DFT results

crystal, space group, case, functional, remark, ionization potential (IP) [eV], measured
In2GaAlP4, No. 156, "(11-20) face, film thickness 6.1 Å", PBEsol, -, 5.6, -
HfSSe, No. 156, "nanosheet, 3L", LDA, doubtful, 5.7, -
BeCd4Se2Te3, Cm, "(010) surface, 4.3 Å film", PBEsol+D3, -, 5.6, -
Hg2P3Cl, C2/c, "(001) surface, 11.2 Å film", PBE+D3, -, 5.1, -
GeBiSbSe4, No. 160, "nanosheet, 1L", LDA, doubtful, 4.9, -
B2NP, No. 160, "(11-20) face, film thickness 7.2 Å", PBEsol, -, 5.0, -
2H-WS2, P63/mmc, "sheet, 2 layers", r2SCAN+rVV10, -, 5.5, "WS2 (R3m): ionisation energy = 5.74 eV (film, 1 layer)"
CuAlNCl, P3m1, "(11-20) surface, 9.7 Å film", PBE+D3, -, 5.0, -
K2SnTe3, No. 64, "(001) face, film thickness 13.3 Å", PBE, -, 5.2, -
AlN, -, "(001)-oriented film, thickness t ≈ 10 Å", revPBE, -, 4.6, -
PbHgSe2, R3m, "sheet, 1 layer", LDA, doubtful, 5.5, -
Pt4SSe7, No. 6, "nanosheet, 1L", r2SCAN+D3(BJ), doubtful, 6.1, -
hexagonal-diamond Ge, -, "(11-20) face, 6.0 Å film with H-terminated surfaces", PBEsol+D3(BJ), -, 4.9, -
Bi2S2Se, -, nanosheet, PBE, doubtful, 6.0, -
CuPt-ordered InAlP2, No. 160, "(11-20) face, film thickness 6.0 Å", LDA, -, 5.6, -
HgMg3S2Se2, No. 156, "(11-20) face, film thickness 6.2 Å", LDA, -, 5.9, -